formula  space group  system  functional  remark  result  expt.
Zn4Cr  -  (110) slab, slab thickness ca. 13 Å, Miller indices {210} in the underlying cubic lattice, Cu substitution at the outermost Zn positions  HSE06  -  average DOS within approximately ±0.2 eV of the Fermi level 0.261 states/eV per atom; spin polarization P close to the Fermi level -20.76 %  -
PtNb8  I4/mmm, No. 139  -  SevenNet-l3i5 (machine-learned potential)  -  formation energy from the elements -0.15 eV atom⁻¹  -
scheelite-type BaWO4  I41/a  Ru substituting for W, 1 in 4  HSE06  -  calculated E_LUMO − E_HOMO 2.533 eV; total magnetization of the cell 2 μ_B; maximum site-projected spin moment 0.950 μ_B  -
LaCN2F  -  (110) slab, ca. 13 Å thick, in the ordered crystal's own setting  PBEsol  -  unit-cell edge length a 6.413 Å; b 6.663 Å; average nearest-neighbor distance ⟨d_NN⟩ 1.684 Å; vertical height h between the lowest and highest atoms 11.90 Å  -
β-FeBiO3  -  -  HSE06  not the ground state  unit-cell edge length a 5.673 Å; b 7.799 Å; lattice parameter c 5.425 Å; calculated density 8.656 g/cm³; average nearest-neighbor distance ⟨d_NN⟩ 2.082 Å; minimum interatomic distance 2.031 Å  FeBiO3 (rhombohedral R3c): density = 8.33 g/cm³ (powder, X-ray density, XRD Rietveld)
InHf4C2As  P-6m2, No. 187  (11-20) face, 6.7-Å-thick slab  r2SCAN+SOC  -  electron work function 3.59 eV  -
Ir6Co2RhTi3  P2/m, No. 10  -  HSE12s  -  average DOS within approximately ±0.4 eV of the Fermi level 0.507 states/eV per atom  -
GaAgTe2  I-42d, No. 122  -  r2SCAN+D4+SOC  -  calculated maximum gap around the Fermi energy 0.607 eV; calculated E_LUMO − E_HOMO 0.607 eV  band gap = 1.32 eV